formula, space group, theory, result, expt.
Li2NiAlO4, P2/m, r²SCAN+U, volume 8.2 Å3/atom, -
LaTe2, Pnma, PBE, volume 32.5 Å3/atom, LaTe2 (P4/nmm): volume = 31.74 Å³/atom (diffraction)
Ra2YPaO6, R-3, r2SCAN, density ρ 8.32 g/cm3; energy of cohesion 6.63 eV atom⁻¹, -
CuNbI6, P1, HSE06, computed band gap Eg 0.76 eV, -
Ba2PtH2, I4/mmm, r2SCAN, computed band gap Eg 1.03 eV, -
LuAlO3, R3c, PBE, ΔHf -3.21 eV atom⁻¹, -
CaMn2N2, I4/mmm, r2SCAN, ΔHf -0.60 eV atom⁻¹, -
FeCl2, I-42d, r²SCAN+U, magnetic moment per atom 0.00 μB per atom, "FeCl2 (R-3m): saturation moment per atom = 1.467 μB (single crystal, in a saturating field, 4.2 K, saturation magnetisation above the metamagnetic transition)"
AgCuF6, R-3, HSE06+D3, computed Eg (direct) 3.07 eV; density ρ 4.85 g/cm3, -
TlCuTe, P63/mmc, r²SCAN+rVV10, magnetic moment per atom 0.00 μB per atom, -
Mn4AsBr5, C2/m, r²SCAN+U+rVV10, volume 24.5 Å3/atom, -
inverse perovskite Sr3PbO, -, r2SCAN, density ρ 5.85 g/cm3; signed distance to the hull of all other phases (positive above) -46 meV per atom; energy of cohesion 3.88 eV atom⁻¹, -